{"formula": "RbDy2Ag3Te5", "sg": "Cmcm", "xc": "r²SCAN", "average volume per atom [Å³ per atom]": 30.9, "observed": "volume 30.39 Å³/atom (293 K, diffraction)"}
{"formula": "InNbO3", "sg": "R-3", "xc": "HSEsol", "average volume per atom [Å³ per atom]": 17.2}
{"formula": "Ag16In15RuTe24Se8", "sg": "P1", "xc": "r²SCAN+rVV10", "average volume per atom [Å³ per atom]": 31.5}
{"formula": "HfTiC", "sg": "C2/m", "xc": "r²SCAN", "average volume per atom [Å³ per atom]": 15.0}
{"formula": "LaPtGa2", "sg": "Cmcm", "xc": "r²SCAN", "average volume per atom [Å³ per atom]": 20.9}
{"formula": "HfMoN2", "sg": "P63/mmc", "xc": "r²SCAN", "average volume per atom [Å³ per atom]": 10.9}
{"formula": "NaRhBi", "sg": "Pnma", "xc": "r²SCAN", "average volume per atom [Å³ per atom]": 22.2}
{"formula": "ordered Hf0.5Ti2.5C2", "sg": "C2/m", "xc": "r²SCAN", "average volume per atom [Å³ per atom]": 12.7}
{"formula": "La2Ni2Bi", "sg": "Cmmm", "xc": "r²SCAN", "average volume per atom [Å³ per atom]": 23.9}
{"formula": "VW3", "sg": "Fm-3m", "xc": "r²SCAN", "average volume per atom [Å³ per atom]": 15.2}
{"formula": "PdSi", "sg": "P213", "xc": "r²SCAN", "average volume per atom [Å³ per atom]": 14.2, "observed": "PdSi (Pnma): volume 14.65 Å³/atom (diffraction)"}
{"formula": "ordered CdGe0.5Si0.5As2", "sg": "I-4", "xc": "HSE06", "average volume per atom [Å³ per atom]": 24.6}